Crystal  Space group  Case  Method  Remark  Result  expt.
AlGaB2P4  P3m1  1 + 1 superlattice  PBEsol  doubtful: the gap is so narrow that the bands may be inverted  effective mass of electrons 0.29 m_0  -
AgYTe2  I-42d  -  PBE  -  calculated band gap 1.74 eV  -
Co3Si2  P-6m2, No. 187  -  r²SCAN+rVV10  -  calculated band gap 0.00 eV  -
ideal beta-cristobalite GeO2  Fd-3m, No. 227  -  rigid-ion Morse (force field)  -  volume per atom 20.8 Å^3/atom  GeO2 (P42/mnm): volume 9.21 Å³/atom (diffraction)
Mo4NiPtAg2  Pmm2, No. 25  superlattice, 2/2 stacking  EAM (force field)  -  volume per atom 16.4 Å^3/atom  -
CoNiGeSi  Pm  1 + 1 superlattice  PET-OMat-S (machine-learned potential)  -  ΔHf -0.37 eV/atom  -
CdHg2Zn3Se3S3  Cm, No. 8  superlattice, 1/1 stacking  Stillinger-Weber (force field)  -  elastic Debye temperature θD 250.6 K  -
HfNbCN  R3m, No. 160  -  RPBE  -  N(E) within ~0.4 eV of EF 0.332 states/eV per atom  -
Bi2Te2S  -  2D sheet, parallel bilayer, Te-on-Te stacking  r²SCAN+D3(BJ)  -  bilayer binding energy 0.186 J/m²  -
Ti2PdPtGeSi  P-4m2, No. 115  superlattice, 2/2 stacking  PBE  -  volume per atom 17.4 Å^3/atom  -
ordered KCl0.5Br0.5  R-3m, No. 166  -  MACE-MPA-0 (machine-learned potential)  -  ΔHf -1.97 eV/atom  -
YScAl2N4  Cm, No. 8  -  PBE  -  volume per atom 11.2 Å^3/atom  -
Sb2SeTe2  -  sheet  PBEsol+D3(BJ)  doubtful  CBM depth below vacuum 4.45 eV  -
FeCoPdNi  R3m, No. 160  -  PET-OMat-S (machine-learned potential)  -  ΔHf 0.05 eV/atom  -
ordered InSe0.5S0.5  -  2D sheet, bilayer, parallel stacking, S above a hollow site  HSE06@PBE  -  calculated min. direct gap 1.873 eV  -
BaPtAl  P-6m2, No. 187  -  PET-OMat-S (machine-learned potential)  -  volume per atom 27.7 Å^3/atom  -